Computed values

Within DFT-r2SCAN, Zr$_2$AuNiCu$_2$In$_2$ (P$\bar{4}$m2, tetragonal) is found to have an a-axis lattice constant of 4.525 Å, a lattice parameter c of 6.591 Å, a calculated density of 9.779 g/cm³ and a mean nearest-neighbour (NN) spacing of 2.772 Å. Within DFT-r2SCAN, HfRhIn$_5$ (P4/mmm, tetragonal) (at a pressure of 1 GPa) is found to have an a-axis lattice constant of 4.554 Å, a lattice parameter c of 7.208 Å, a calculated density of 9.504 g/cm³, a mean nearest-neighbour (NN) spacing of 2.833 Å, a minimum first-shell distance around Rh of 2.724 Å and a d$_{max}$ from Rh to its first coordination shell of 2.724 Å. Within r2SCAN+D3(BJ), C$_{17}$H$_{22}$B$_{10}$ (P$\bar{1}$, triclinic) is found to have an a-axis lattice constant of 6.774 Å, a cell length b of 11.66 Å, a lattice parameter c of 12.60 Å, a calculated density of 1.254 g/cm³, a mean nearest-neighbour (NN) spacing of 1.165 Å and a minimum first-shell distance around H of 1.080 Å. When it is measured, a = 6.971, b = 11.76, c = 12.98 Å (single crystal, 293 K, single-crystal X-ray diffraction, on the paper's own axes). Within DFT-PBEsol, Fe$_3$Co$_2$Pt$_6$Ni (Amm2, orthorhombic) is found to have an a-axis lattice constant of 2.678 Å, a cell length b of 5.367 Å, a lattice parameter c of 21.98 Å, a calculated density of 15.92 g/cm³, a mean nearest-neighbour (NN) spacing of 2.623 Å and a minimum first-shell distance around Ni of 2.628 Å. Within r2SCAN+D3(BJ), 3R-niobium disulphide (R3m, rhombohedral) (at a pressure of 4 GPa) is found to have an a-axis lattice constant of 3.291 Å, a lattice parameter c of 17.31 Å, a calculated density of 4.820 g/cm³, a mean nearest-neighbour (NN) spacing of 2.452 Å, a minimum first-shell distance around Nb of 2.450 Å and a d$_{max}$ from Nb to its first coordination shell of 2.457 Å. As measured, NbS2 (rhombohedral, R3m) at ambient pressure has a = 3.33, c = 17.891 Å and a density of 4.4 g/cm³ (298 K). vanadium aluminum carbide MAX phase (P6$_3$/mmc, hexagonal) was studied in DFT-r2SCAN, where its a-axis lattice constant equals 2.886 Å, its lattice parameter c equals 13.12 Å, its calculated density equals 4.945 g/cm³, its mean nearest-neighbour (NN) spacing equals 2.190 Å, its minimum first-shell distance around V equals 2.013 Å and its d$_{max}$ from V to its first coordination shell equals 2.013 Å. Experiment gives V2AlC (P63/mmc) a = 2.91, c = 13.14 Å (powder, XRD) and a density of 4.81 g/cm³ (polycrystal). Within DFT-r2SCAN, TaNb$_2$CrN$_4$ (R3m, rhombohedral) is found to have an a-axis lattice constant of 3.080 Å, a lattice parameter c of 30.19 Å, a calculated density of 9.537 g/cm³ and a mean nearest-neighbour (NN) spacing of 2.151 Å. POCl$_3$ (Pmn2$_1$, orthorhombic) (at a pressure of 3 GPa) was studied in HSE06+D3, where its a-axis lattice constant equals 8.988 Å, its cell length b equals 5.604 Å, its lattice parameter c equals 4.573 Å, its calculated density equals 2.211 g/cm³, its mean nearest-neighbour (NN) spacing equals 1.760 Å and its minimum first-shell distance around P equals 1.452 Å. Within DFT-r2SCAN, AgTeS$_2$ (Pmn2$_1$, orthorhombic) (+2% isotropic strain within the (010) plane) is found to have an a-axis lattice constant of 3.725 Å, a cell length b of 7.407 Å, a lattice parameter c of 7.443 Å, a calculated density of 4.845 g/cm³, a mean nearest-neighbour (NN) spacing of 2.371 Å and a minimum first-shell distance around Te of 2.315 Å. Within r2SCAN+rVV10, GeBi2Sb2Te7 (P3m1) is found to have an a-axis lattice constant of 4.317 Å, a lattice parameter c of 24.32 Å, a calculated density of 6.886 g/cm³ and a mean nearest-neighbour (NN) spacing of 3.032 Å. ordered HgS$_{0.2}$Se$_{0.2}$Te$_{0.6}$ (R3m, rhombohedral) (-1.6% isotropic strain within the (0001) plane) was studied in DFT-r2SCAN, where its a-axis lattice constant equals 4.440 Å, its lattice parameter c equals 55.98 Å, its calculated density equals 7.802 g/cm³, its mean nearest-neighbour (NN) spacing equals 2.699 Å, its minimum first-shell distance around Te equals 2.795 Å and its d$_{max}$ from Te to its first coordination shell equals 2.836 Å. orthorhombic tungsten(VI) oxide (Pbcn, orthorhombic) was studied in DFT-HSE06, where its a-axis lattice constant equals 7.589 Å, its cell length b equals 7.701 Å, its lattice parameter c equals 7.551 Å, its calculated density equals 6.979 g/cm³, its mean nearest-neighbour (NN) spacing equals 1.774 Å and its minimum first-shell distance around W equals 1.761 Å. When WO3 (Pbcn) is measured, the density is 7.16 g/cm³ (rhombic). Within DFT-r2SCAN, ordered HfTe$_{0.25}$Se$_{0.75}$ (C2, monoclinic) (+0.8% isotropic strain within the (010) plane) is found to have an a-axis lattice constant of 5.144 Å, a cell length b of 12.41 Å, a lattice parameter c of 5.142 Å, a calculated density of 10.91 g/cm³, a mean nearest-neighbour (NN) spacing of 2.734 Å and a minimum first-shell distance around Se of 2.712 Å. Ti3C2Si (P63/mmc) was studied in DFT-r2SCAN, where its a-axis lattice constant equals 3.067 Å, its lattice parameter c equals 17.69 Å, its calculated density equals 4.511 g/cm³, its mean nearest-neighbour (NN) spacing equals 2.205 Å, its minimum first-shell distance around Ti equals 2.087 Å and its d$_{max}$ from Ti to its first coordination shell equals 2.186 Å. Measurements on Ti3C2Si (P63/mmc) find a = 3.067, c = 17.671 Å (312 MAX phase) and a density of 4.53 g/cm³ (theoretical (X-ray) density). Cr$_7$Ga$_3$ (C2/m, monoclinic) (ε_[010] = +1.5%, uniaxial) was studied in DFT-PBEsol (remark: doubtful), where its a-axis lattice constant equals 12.77 Å, its cell length b equals 4.069 Å, its lattice parameter c equals 5.043 Å, its calculated density equals 7.583 g/cm³, its mean nearest-neighbour (NN) spacing equals 2.439 Å and its minimum first-shell distance around Cr equals 2.374 Å. Within DFT-r2SCAN, Ca$_2$FeCuO$_4$ (C2/m, monoclinic) (at a pressure of 4.5 GPa) is found to have an a-axis lattice constant of 15.78 Å, a cell length b of 3.236 Å, a lattice parameter c of 7.659 Å, a calculated density of 4.476 g/cm³, a mean nearest-neighbour (NN) spacing of 1.992 Å and a mean bond length between the Ca site and its 7 nearest neighbours of 2.446 Å. Ga$_5$AlP$_4$Sb$_2$ (Pmm2, orthorhombic) was studied in DFT-r2SCAN, where its a-axis lattice constant equals 4.012 Å, its cell length b equals 12.06 Å, its lattice parameter c equals 5.681 Å, its calculated density equals 4.490 g/cm³ and its mean nearest-neighbour (NN) spacing equals 2.418 Å. ordered SrMn$_2$Si$_{1.5}$Ge$_{0.5}$ (Amm2, orthorhombic) (at a pressure of 8 GPa) was studied in DFT-PBEsol, where its a-axis lattice constant equals 5.521 Å, its cell length b equals 5.518 Å, its lattice parameter c equals 10.44 Å, its calculated density equals 5.761 g/cm³, its mean nearest-neighbour (NN) spacing equals 2.467 Å and its minimum first-shell distance around Si equals 2.309 Å. mawsonite Cu$_6$Fe$_2$SnS$_8$ was studied in DFT-r2SCAN (remark: not the ground state), where its a-axis lattice constant equals 7.592 Å, its lattice parameter c equals 5.295 Å, its calculated density equals 4.723 g/cm³ and its mean nearest-neighbour (NN) spacing equals 2.296 Å. Measurements on it find a = 10.745 Å (mawsonite, tetragonal, larger tetragonal cell, c = 1071.1 pm) and a density of 4.65 g/cm³ (mawsonite, X-ray density, X-ray diffraction). ordered ZnSn$_{0.5}$Ge$_{0.5}$WO$_6$ (P$\bar{3}$, trigonal) was studied in DFT-PBEsol, where its a-axis lattice constant equals 5.006 Å, its lattice parameter c equals 8.848 Å, its calculated density equals 7.626 g/cm³ and its mean nearest-neighbour (NN) spacing equals 1.933 Å. Within DFT-r2SCAN, Tl2GeSe3 (P-1) (-0.75% biaxial strain in the (001) plane) is found to have an a-axis lattice constant of 6.948 Å, a cell length b of 7.015 Å, a lattice parameter c of 8.859 Å, a calculated density of 6.594 g/cm³, a mean nearest-neighbour (NN) spacing of 2.610 Å and a minimum first-shell distance around Ge of 2.317 Å. As measured, Tl2GeSe3 (P-1) has a = 6.925, b = 6.934, c = 8.771 Å (X-ray diffraction, on the paper's own axes). As measured, unstrained Tl2GeSe3 (triclinic, P-1) has a density of 6.81 g/cm³ (X-ray density). Within DFT-HSE06, B2 strontia (at a pressure of 5 GPa) is found to have an a-axis lattice constant of 3.061 Å, a calculated density of 5.997 g/cm³, a mean nearest-neighbour (NN) spacing of 2.651 Å, a minimum first-shell distance around Sr of 2.651 Å, a d$_{max}$ from Sr to its first coordination shell of 2.651 Å and a volumetric strain of -4.418 %. In the lab, SrO (Fm-3m) at ambient pressure shows a density of 5.02 g/cm³. ordered Sr$_{0.75}$Ca$_{0.25}$Ag$_2$ (C2, monoclinic) (at a pressure of 2 GPa) was studied in DFT-r2SCAN, where its a-axis lattice constant equals 8.840 Å, its cell length b equals 8.135 Å, its lattice parameter c equals 8.855 Å, its calculated density equals 6.720 g/cm³, its mean nearest-neighbour (NN) spacing equals 2.916 Å and its minimum first-shell distance around Ag equals 2.741 Å. Al$_2$GeS (I$\bar{4}$2d, tetragonal) (at a pressure of 4 GPa) was studied in DFT-r2SCAN, where its a-axis lattice constant equals 5.460 Å, its lattice parameter c equals 11.12 Å, its calculated density equals 3.179 g/cm³ and its mean nearest-neighbour (NN) spacing equals 2.378 Å. Ni3AgCuGa3 (Pmm2) (at 12 GPa) was studied in DFT-r2SCAN, where its a-axis lattice constant equals 2.664 Å, its cell length b equals 7.187 Å, its lattice parameter c equals 5.057 Å, its calculated density equals 9.547 g/cm³, its mean nearest-neighbour (NN) spacing equals 2.414 Å and its minimum first-shell distance around Cu equals 2.476 Å. Within HSE06+D3, C$_{18}$H$_{10}$Cl$_2$O$_2$S$_2$ (P$\bar{1}$, triclinic) (at a pressure of 4 GPa) is found to have an a-axis lattice constant of 3.567 Å, a cell length b of 8.399 Å, a lattice parameter c of 10.85 Å, a calculated density of 2.019 g/cm³, a mean nearest-neighbour (NN) spacing of 1.260 Å and a minimum first-shell distance around O of 1.224 Å. As measured, C18H10Cl2O2S2 (P-1) has a = 3.861, b = 8.825, c = 11.232 Å (single crystal, 130 K, single-crystal X-ray diffraction, on the paper's own axes). TiWNbC$_3$ (P3m1, trigonal) was studied in DFT-r2SCAN, where its a-axis lattice constant equals 3.104 Å, its lattice parameter c equals 7.614 Å, its calculated density equals 9.426 g/cm³ and its mean nearest-neighbour (NN) spacing equals 2.187 Å. Within DFT-HSE06, chalcopyrite copper indium sulfide (at a pressure of 3 GPa) is found to have an a-axis lattice constant of 5.463 Å, a lattice parameter c of 11.05 Å, a calculated density of 4.885 g/cm³, a mean nearest-neighbour (NN) spacing of 2.339 Å, a minimum first-shell distance around S of 2.302 Å and a d$_{max}$ from S to its first coordination shell of 2.452 Å. Measurements on CuInS2 (I-42d) at ambient pressure find a = 5.52 Å (298 K). Measurements on CuInS2 (roquesite, I-42d) at ambient pressure find a density of 4.74 g/cm³ (X-ray density). Pb$_4$CdSe$_5$ (R$\bar{3}$m, rhombohedral) was studied in DFT-HSE06, where its a-axis lattice constant equals 4.292 Å, its lattice parameter c equals 52.54 Å, its calculated density equals 7.940 g/cm³ and its mean nearest-neighbour (NN) spacing equals 3.016 Å. Ca2OsBiO6 (R-3) (-1% biaxial strain in the (0001) plane) was studied in DFT-HSE06, where its a-axis lattice constant equals 5.797 Å, its lattice parameter c equals 14.04 Å, its calculated density equals 7.013 g/cm³, its mean nearest-neighbour (NN) spacing equals 2.070 Å, its minimum first-shell distance around O equals 1.969 Å and its d$_{max}$ from O to its first coordination shell equals 1.969 Å. YbLa$_2$O$_4$I (P4/mmm, tetragonal) (+2% isotropic strain within the (001) plane) was studied in DFT-HSE06, where its a-axis lattice constant equals 4.089 Å, its lattice parameter c equals 9.581 Å, its calculated density equals 6.654 g/cm³, its mean nearest-neighbour (NN) spacing equals 2.489 Å, its minimum first-shell distance around I equals 3.796 Å and its d$_{max}$ from I to its first coordination shell equals 4.089 Å. Within DFT-PBEsol, manganese aluminum germanide (MnAlGe) (Pmmn, orthorhombic) (parallel magnetic moments) is found to have an a-axis lattice constant of 3.843 Å, a cell length b of 3.856 Å, a lattice parameter c of 5.819 Å, a calculated density of 5.952 g/cm³ and a mean nearest-neighbour (NN) spacing of 2.504 Å. As measured, MnAlGe (tetragonal, P4/nmm) has a density of 5.65 g/cm³.